DFT results

Sb2S2Te (space group I41md, tetragonal) by PBEsol (remark: doubtful) -> density 4.941 g/cm³
SbFe7O12 (space group Cm, monoclinic) by r²SCAN -> largest spin moment on one atom 4.070 μB
α-quartz SiO2 (space group P3221), at 4 GPa by PBEsol -> calculated smallest direct gap 6.276 eV [experimental value: SiO2 (P42/mnm) at ambient pressure: optical gap = 8.75 eV (single crystal, 290 K, optical absorption threshold)]
SeO2 (selenious anhydride) (space group Pmc21, orthorhombic) by HSE06@PBE -> calculated band gap 4.98 eV
HfS2 (space group Fm-3m) by MACE-MPA-0 (machine-learned potential) -> volume 20.2 Å³ per atom
GeBi2Se2Te2 (space group Imm2) by PBE (remark: doubtful: it includes the strain energy of another functional's geometry) -> energy of formation -0.13 eV per atom
Ta2Si3C5 (space group P3m1), -0.75% uniaxial strain along [0001] by PBE -> density of states within about 0.2 eV of the Fermi level 0.205 states/eV per atom, energy relative to the unstrained cell 0.768 meV/atom, uniaxial stress, positive in tension -2.723 GPa
Cr2AsBr2I (space group Pmm2) by r2SCAN+rVV10 (remark: doubtful: it includes the strain energy of another functional's geometry) -> energy of formation -0.68 eV per atom